In experiments on ZnCr2Se4 (Fd-3m), the ordered moment is 3.04 μB (for Cr, 1.5 K, powder neutron diffraction). At the r2SCAN-L level, spinel ZnCr2Se4 shows a spin moment of Cr of 2.80 μB.

At the r2SCAN+D3 level, filled skutterudite CeRu4P12 shows a spin moment of Ce of 0.67 μB.

In the lab, SrS (Fm-3m) shows a zone-centre TO phonon of 185 cm⁻¹. At the OFR2 level, NaCl-type SrS shows a TO phonon at Γ of 188 cm⁻¹.

According to LAK, orthorhombic Ba2YCu3O7 has a spin moment of Cu of 0.53 μB.